Calculated properties

compound; symmetry; system; functional; remark; result; experiment
SrCuSb; P63/mmc; -; DFT-r2SCAN; -; energy of formation -0.84 eV per atom; -
Rb2KCu3As2; R-3m; -; vdW-DF3-opt2; -; hole mass (harmonic mean over directions) 0.927 m_e; -
ZrRuCo4; F-43m; -1% biaxial strain in the (001) plane; SevenNet-0 (machine-learned potential); -; "energy relative to the unstrained cell 1.699 meV/atom; mean in-plane stress, positive in tension -2.168 GPa"; -
Ti3MoSi4; Pmmm; -3% biaxial strain in the (001) plane; SOGGA; -; "density of states within about 0.2 eV of the Fermi level 0.572 states/eV per atom; energy relative to the unstrained cell 14.17 meV/atom; mean in-plane stress, positive in tension -5.746 GPa"; -
MoAgCl₆; R3̄; -; AM05; -; calculated band gap 0.00 eV; -
Fe3Ni5; P4/mmm; -; EAM (force field); -; volume 10.4 Å³ per atom; -
CaCoSb₂; P4/nmm; under an applied pressure of 4 GPa; DFT-r2SCAN; -; "density of states within about 0.2 eV of the Fermi level 0.512 states/eV per atom; spin polarisation near the Fermi level -1.85 %; largest spin moment on one atom 0.900 μB"; -
Cd3NbAu4; P4/mmm; -; DFT-r2SCAN; -; bulk modulus 122 GPa; -
Cd₃HgS₃Se; P4/mmm; -; DFT (LDA); -; "reflectance at 589 nm 31.28 %; refractive index at 589 nm 3.514; refractive index at 193 nm 1.239; extinction coefficient at 193 nm 1.965"; -
wurtzite magnesium selenide; -; uniaxial strain ∥ [112̄0]: -2.25%; DFT-PBEsol; -; "hole mass (harmonic mean over directions) 0.633 m_e; energy relative to the unstrained cell 1.795 meV/atom; uniaxial stress, positive in tension -0.975 GPa"; -
NaLa2O3H; Immm; -; DFT-r2SCAN; -; volume 13.8 Å³ per atom; -
Nb₃W₃Mo₂; Cmm2; -; MACE-MPA-0 (machine-learned potential); -; bulk modulus 277 GPa; -
Mg₂Pb₃SnS₆; P3m1; -; PET-OMAD-S (machine-learned potential); -; volume 22.5 Å³ per atom; -
InAlBi2; Cm; -; MACE-MPA-0 (machine-learned potential); -; energy relative to the I-42d order 10.45 meV/atom; -
ZrAgSi₂; P4/nmm; -; DFT-HSE06; without LO-TO splitting; top optical phonon 320 cm⁻¹; -
LaZnHfAs₃; P2₁/m; -; DFT-r2SCAN; -; volume 23.0 Å³ per atom; -
lithium orthovanadate; P2/c; -3% [010] uniaxial strain, lateral dimensions fixed; DFT-r2SCAN; -; calculated band gap 2.55 eV; unstrained Li3VO4 (Pmn21): optical gap = 3.87 eV (single crystal, UV-visible transmission edge)
Hf₃ZrP₄O₂; Amm2; -; DFT-r2SCAN; -; density of states within about 0.2 eV of the Fermi level 0.135 states/eV per atom; -
ScIn₂YN₄; Pmm2; -; WC; doubtful: it includes the strain energy of another functional's geometry; energy of formation -0.81 eV per atom; -
chalcopyrite silver gallium telluride; -; -; DFT-r2SCAN; -; bulk modulus 47 GPa; bulk modulus = 35.7 GPa (chalcopyrite)
Y₃Sc₃AsTe₅; Cm; -; v2-sregTM; -; density of states within about 0.4 eV of the Fermi level 0.516 states/eV per atom; -
PuCo2Si2; Fmmm; +2.25% uniaxial strain along [100]; DFT-PBEsol; -; "density of states within about 0.4 eV of the Fermi level 1.786 states/eV per atom; largest spin moment on one atom 4.642 μB; energy relative to the unstrained cell 5.776 meV/atom; uniaxial stress, positive in tension 5.671 GPa"; -
Ga3Al5PAs7; R3m; -; DFT-PBEsol; -; mean electron mass 0.08 electron masses; -
C₅H₄N₂O₂; P2₁/m; under an applied pressure of 2 GPa; HSE06+D3(BJ); -; lowest optical phonon at the zone centre (negative if imaginary) 51.01 cm⁻¹; -
Mn2IrCo2PtAl2; Imma; -; DFT-r2SCAN; -; "density of states within about 0.4 eV of the Fermi level 0.396 states/eV per atom; spin polarisation near the Fermi level 32.91 %; largest spin moment on one atom 3.481 μB"; -
YGe₃; Cmcm; under an applied pressure of 8 GPa; DFT-PBEsol; -; volume 18.4 Å³ per atom; -
ordered ScAs₀.₅Sb₀.₅; Imma; -; MACE-MPA-0 (machine-learned potential); -; bulk modulus 72 GPa; -
CuIn2Bi; R3m; +2.4% biaxial strain in the (0001) plane; r2SCAN-L; -; "density of states within about 0.2 eV of the Fermi level 0.407 states/eV per atom; mean Fermi velocity 9.321 10⁵ m/s"; -
zinc metastannate; I4/mcm; -; revTPSS; -; calculated smallest direct gap 0.710 eV; ZnSnO3 (R-3): optical gap = 3.7 eV (at an unstated temperature, by optical absorption)
AsSeBr; P6₃mc; -; r2SCAN+D4; -; energy of formation -0.37 eV per atom; -
Dy2BiO2; I4/mmm; at 2.5 GPa; DFT-PBEsol; -; volume 19.0 Å³ per atom; -
SnZn2F6; P-62m; -; DFT-r2SCAN; -; volume 13.9 Å³ per atom; -